First-principles data

Within r²SCANh, Ag₃P₁₁ (space group Cm, monoclinic) (+2% biaxial strain in the (100) plane, other dimensions held) is found to have a calculated bandgap of 1.6 eV.
L21 Co₂CrGe (-1.5% biaxial strain in the (110) plane) was studied in MVS, where its D(E) averaged from about 0.2 eV below to about 0.2 eV above E_F equals 0.627 states/eV per atom, its ⟨v_F⟩ equals 1.841 10⁵ m/s, its spin polarization P close to the Fermi level equals 75.78 % and its largest single-site spin moment (m_max) equals 2.343 μB.
ilmenite-type magnesium metagermanate (-1% uniaxial strain along [0001]) was studied in PBEsol, where its V/N equals 10 Å3/atom. In the lab, unstrained MgGeO3 (R-3) shows a volume of 9.67 Å³/atom (diffraction).
Within HSE06, Cu2CdIn2Se5 (space group Cm) (+0.8% biaxial strain in the (001) plane) is found to have a calculated bandgap of 0.6 eV.
Ti₂ZrHfN₄ (space group R3m, rhombohedral) was studied in PET-OMat-S (machine-learned potential), where its V/N equals 11 Å3/atom.
AlTlCu₂Se₄ (space group Ama2, orthorhombic) was studied in r²SCAN, where its V/N equals 24 Å3/atom.
Ni2FeGaN (space group P4/mmm) was studied in PBEsol, where its V/N equals 10 Å3/atom.
Within PET-MAD-S 1.6 (machine-learned potential), Ni₃Mn₃Fe (space group R3m, rhombohedral) (+0.8% uniaxial strain along [0001]) is found to have a strain-induced change in total energy of 0.938 meV atom⁻¹ and an applied uniaxial stress (σ > 0 for tension) of 3.584 GPa.
Within PET-OMAD-S (machine-learned potential), MgSbSe2I (space group C2/m) (remark: without LO-TO splitting) is found to have a highest-frequency Γ mode without LO–TO splitting of 272 cm-1.
Within HSE06, AuFe₄Ta (space group F4̄3m, cubic) (remark: doubtful) is found to have a formation energy of 0.0 eV atom⁻¹.
YNaPo₂ (space group R3̄m, rhombohedral) was studied in PBEsol, where its bulk elastic modulus equals 29 GPa.
Pt2Pd3Cu (space group P4/mmm) was studied in PBEsol, where its second-order elastic constant C33 equals 259.0 GPa, its second-order elastic constant C44 equals 93.60 GPa, its Poisson's ratio ν_H in the Hill approximation equals 0.365, its longitudinal sound speed in the polycrystalline material equals 4.561 km/s, its polycrystalline shear wave velocity equals 2.100 km/s and its Debye characteristic temperature from elastic data equals 291.1 K.
AgFe₄Hf (space group F4̄3m, cubic) was studied in HSE06, where its formation energy equals 0.0 eV atom⁻¹.
Within r²SCAN, Mn3Se4 (space group P63/m) (spins alternating (0001) planes) is found to have a unit-cell edge length a of 9.790 Å, a length of lattice vector c of 3.832 Å, a density of 5.020 g/cm^3 and an avg. NN distance r_NN of 2.579 Å.
Within r²SCAN, GaMo₂C (space group R3m, rhombohedral) is found to have a unit-cell edge length a of 3.027 Å, a length of lattice vector c of 19.92 Å, a density of 8.620 g/cm^3 and an avg. NN distance r_NN of 2.271 Å. In experiments on GaMo2C (P63/mmc), the density is 8.79 g/cm³ (theoretical density from lattice parameters).
Within LDA, CrNi3 (space group Pmmm) (+1.5% biaxial strain in the (001) plane, other dimensions held) is found to have a net magnetization of 0.0 μB per atom.
AuAgLa₂O₄ (space group P1̄, triclinic) (+2% uniaxial strain along [010]) was studied in HSE06, where its calculated bandgap equals 3.0 eV.
Within rVV10, niobium disulphide (space group R3̄m, rhombohedral) is found to have a V/N of 20 Å3/atom.
Within r²SCAN, NiTiLa₂O₆ (space group R3̄, rhombohedral) (remark: doubtful) is found to have a directional harmonic mean hole mass ⟨1/m_h*⟩⁻¹ of 0.896 m_0.
Within r²SCAN, CoFeReGe (space group F4̄3m, cubic) is found to have a V/N of 12 Å3/atom.
Within PBEsol, GeCu3O4 (space group Pc) (on the lattice of SnCu3O4) is found to have a D(E) averaged from about 0.4 eV below to about 0.4 eV above E_F of 0.501 states/eV per atom, a spin polarization P close to the Fermi level of -26.81 % and a largest single-site spin moment (m_max) of 0.276 μB.
CdPb₅Se₃Te₃ (space group P3m1, trigonal) was studied in MACE-MPA-0 (machine-learned potential), where its second-order elastic constant C44 equals 19.51 GPa, its Poisson's ratio ν_H in the Hill approximation equals 0.342, its longitudinal sound speed in the polycrystalline material equals 2.807 km/s, its polycrystalline shear wave velocity equals 1.376 km/s and its Debye characteristic temperature from elastic data equals 145.6 K.
Within HSE06, Sn₄Mo₃ReW₄ (space group Amm2, orthorhombic) (-1.5% biaxial strain in the (100) plane) is found to have a calculated bandgap of 0.0 eV.
AlGa₃TeSe₃ (space group P3m1, trigonal) (at 4 GPa) was studied in rev-vdW-DF2, where its V/N equals 24 Å3/atom.